Calculated properties

Compound & Symmetry & System & Method & Remark & Result & expt. \\
\hline
Cr2SbTe2 & P63/mmc & - & PET-OMat-S (machine-learned potential) & doubtful: it includes the strain energy of another functional's geometry & E$_{form}$ -0.1 eV atom⁻¹ & - \\
cubic Bi$_{12}$LaMn$_4$ & Im$\bar{3}$ & - & DFT-PBE & - & a-axis lattice constant 9.988 Å & - \\
monoclinic O$_4$ScTa & P2$_1$ & - & MACE-MPA-0 (machine-learned potential) & - & compression modulus 203 GPa & - \\
orthorhombic O$_8$Si$_3$Sn & Cmmm & under +2.25% shear between [010] and [001] & HSE06@PBE & - & calculated smallest direct gap 5.494 eV & - \\
GaSe & - & 2D sheet & DFT (r2SCAN) & - & IP 6.1 eV & - \\
Hg2TeS & R-3m & - & DFT-PBE & - & volume 24 Å³/atom & - \\
hexagonal MoS$_2$Se$_2$W & P$\bar{6}$m2 & - & DFT (LDA) & - & calculated E$_g$ 0.8 eV & MoS2Se2W (alloy, P63/mmc): optical gap = 1.74 eV (nanostructure, UV-Vis absorbance) \\
hexagonal CoInNi & P6$_3$/mmc & - & DFT-PBEsol & - & net magnetic moment μ 0.2 μ_B/atom & - \\
monoclinic InN$_2$Y & Cm & +3.6% biaxial strain parallel to (010) & DFT-PBEsol & - & harmonic average of the effective mass of holes over crystal directions 0.545 m_e; mean in-plane stress σ$_∥$ (positive = tensile) 11.15 GPa & - \\
AlN & P63/mmc & +1.5% uniaxial strain along [11-20] & PET-MAD-S 1.6 (machine-learned potential) & - & volume 8 Å³/atom & unstrained AlN (P63mc): volume = 10.43 Å³/atom (diffraction) \\
TaPtS2Se2 & P-3m1 & on the lattice of VPtS2Se2 & PBE+D3(BJ) & - & electronic DOS in a window of about ±0.2 eV centered on the Fermi energy 0.353 states/eV per atom & - \\
tetragonal O$_2$V & P4$_2$/mnm & at the lattice parameters of NbO$_2$ & AM05 & - & electronic DOS in a window of about ±0.2 eV centered on the Fermi energy 0.701 states/eV per atom; spin polarisation of the electronic states near the Fermi level 99.11 %; largest local magnetic moment (spin contribution) 1.097 Bohr magnetons & - \\